Computed values

With r²SCAN+rVV10, we obtain for triclinic Na2Si5B50O18 (P1, no. 1) an enthalpy of formation of -1.2 eV atom⁻¹.
With r²SCAN+U, we obtain for Mg2CoFeO4 (Imma) a largest atomic magnetic moment of 3.50 μ_B, a magnetization of 1.06 T and a lowest energy among non-FM spin configurations, referenced to FM of 8 meV per magnetic atom.
Calculations on tetragonal NaMgSb (P4/nmm, no. 129) with DFT-PBE yield a density ρ of 3.36 g/cm3 and an E_coh per atom of 2.28 eV atom⁻¹.
Calculations on triclinic Hg2FeWO6 (P-1, no. 2) with r²SCAN+U yield a largest atomic magnetic moment of 3.98 μ_B, a magnetization of 0.00 T and a lowest energy among non-FM spin configurations, referenced to FM of -28 meV per magnetic atom.
Calculations on monoclinic CsEuGeS4 (P21, no. 4) with r²SCAN+rVV10 yield a cell volume per atom of 28 Å³/atom.
Calculations on FeCo5Pt2 (P4/mmm) with DFT-r2SCAN yield a net magnetization of 1.7 Bohr magnetons per atom.
With r²SCAN+rVV10, we obtain for monoclinic IrO2F2 (P21/c, no. 14) a cell volume per atom of 12 Å³/atom.
With DFT-r2SCAN, we obtain for hexagonal ordered Zr0.5Ti0.5Ni3 (P63/mmc, no. 194) an enthalpy of formation of -0.4 eV atom⁻¹.
Calculations on monoclinic K2BaSrAs2 (P21/m, no. 11) with r²SCAN+rVV10 yield a net magnetization of 0.0 Bohr magnetons per atom.
With a test of r²SCAN+U's magnetic order (no splitting calculated), we obtain for MnOF (P41212) a HSE06 mean altermagnetic band splitting of 0.000 eV.
With DFT-r2SCAN, we obtain for hexagonal Na3As (P63/mmc, no. 194) a density ρ of 2.42 g/cm3, an energy relative to competing phases of -255 meV/atom and an E_coh per atom of 2.08 eV atom⁻¹. Experimentally, it has a density of 2.36 g/cm³.
With DFT-HSE06, we obtain for hexagonal K3Au3Bi2 (P63mc, no. 186) a calculated energy gap of 1.4 eV.
Calculations on rhombohedral AlSCl (R3m, no. 160) with r²SCAN+rVV10 yield a cell volume per atom of 20 Å³/atom.
With DFT-r2SCAN, we obtain for Li10Cu2BN5 (P-3m1) a net magnetization of 0.0 Bohr magnetons per atom.
Calculations on monoclinic Y2CoPa4O14 (C2/m, no. 12) with r²SCAN+U yield a bulk modulus B of 202 GPa.
With r²SCAN+rVV10, we obtain for tetragonal BaCuSi2O6 (P4/mmm, no. 123) a shear modulus of 26.4 GPa and a Young's modulus (Y) of 72.4 GPa.
With DFT-PBE, we obtain for rhombohedral Cs3Rh2Cl9 (R3m, no. 160) an enthalpy of formation of -1.3 eV atom⁻¹.
Calculations on rock-salt ScAs (Fm-3m) with DFT-r2SCAN yield an enthalpy of formation of -1.6 eV atom⁻¹. In the lab, it shows a formation enthalpy of -268 kJ/mol, or -1.39 eV/atom (298 K, thermochemical tables).
With DFT-r2SCAN, we obtain for orthorhombic CuB3As2S2 (Pmn21, no. 31) a cell volume per atom of 14 Å³/atom.
With r²SCAN+U, we obtain for double perovskite Ba2CeBiO6 (C2/m, no. 12) a cell volume per atom of 17 Å³/atom.
Calculations on rhombohedral Sr3V2O8 (R-3m, no. 166) with DFT-PBE yield a calculated energy gap of 3.6 eV. Experiment gives it a band gap of 3.45 eV (powder, 295 K, UV-visible diffuse reflectance).
With DFT-r2SCAN, we obtain for monoclinic ordered CoTe0.5Se1.5 (P21, no. 4) a shear modulus of 52 GPa and a Young's modulus (Y) of 128 GPa.
With DFT-r2SCAN, we obtain for monoclinic SrLaCrRuO6 (P21, no. 4) a cell volume per atom of 12 Å³/atom.
With r²SCAN+rVV10, we obtain for orthorhombic CsZnPdF5 (Imma, no. 74) an enthalpy of formation of -2.3 eV atom⁻¹.